First-principles data

1. Y6CoBi2 [P21/c]: DFT-r2SCAN density 6.38 g/cm³, cohesive energy E_c 4.25 eV atom⁻¹, total density of states (TDOS) at E_F 0.53 per eV per atom
2. rhombohedral Na₂Ba(CO₃)₂ [R3̄, #148]: DFT-HSE06 calculated VBM–CBM gap 5.8 eV
3. monoclinic FeCrS₃ [C2/m, #12]: DFT-r2SCAN atomic volume 19 A^3/atom
4. ZnIr2S4 [Fd-3m], start: r²SCAN: G0W0 from r2SCAN smallest direct energy gap from single-shot GW with r²SCAN orbitals and eigenvalues 1.83 eV, smallest vertical gap minus band gap by single-shot GW on r2SCAN orbitals 0.02 eV
5. monoclinic YbLu₂Te₄ [Cm, #8]: r2SCAN+rVV10 atomic volume 32 A^3/atom
6. CaCo4O5 [Pbcn]: r2SCANh E_f -1.7 eV atom⁻¹
7. Ni2Fe5RuO12 [R32]: r2SCAN+U atomic volume 10 A^3/atom
8. GeH4 [I41/amd]: r2SCAN+rVV10 density 2.98 g/cm³, energy relative to competing phases 384 meV per atom, cohesive energy E_c 2.30 eV atom⁻¹, total density of states (TDOS) at E_F 0.12 per eV per atom
9. cubic Cu₅Fe₃S₆Cl₂ [I4̄3m, #217]: DFT-r2SCAN E_f -0.6 eV atom⁻¹
10. tetragonal CaPt₄Be₄ [P4₂/n, #86]: DFT-r2SCAN atomic volume 14 A^3/atom
11. CsF [P63/mmc]: r2SCANh calculated VBM–CBM gap 7.0 eV; vs measured: CsF (Fm-3m): band gap = 9.9 eV
12. rhombohedral Ca₂MnNi₃ [R3̄m, #166], transition: Curie: PBE force theorem, Monte Carlo Curie temperature from the magnetic force theorem 288 K
13. trigonal TiFeBe₄ [P3̄m1, #164]: DFT-r2SCAN net magnetization 0.1 μ_B/atom
14. monoclinic Hf₅N₄S₄ [P2/m, #10]: DFT-HSE06 calculated direct gap E_g^dir 1.46 eV, density 8.47 g/cm³, energy relative to competing phases 57 meV per atom
15. Hf6CoSb2 [P-62m]: DFT-r2SCAN atomic volume 20 A^3/atom
16. monoclinic SrRhH₇ [C2, #5]: DFT (LDA) net magnetization 0.0 μ_B/atom